How well do first-principles methods describe C4H10Hg2O6P2 (P21/c)?

Volume
- expt.: 10.56 Å³/atom (293 K, diffraction)
- calculated, r²SCAN+rVV10: 10.26 Å³/atom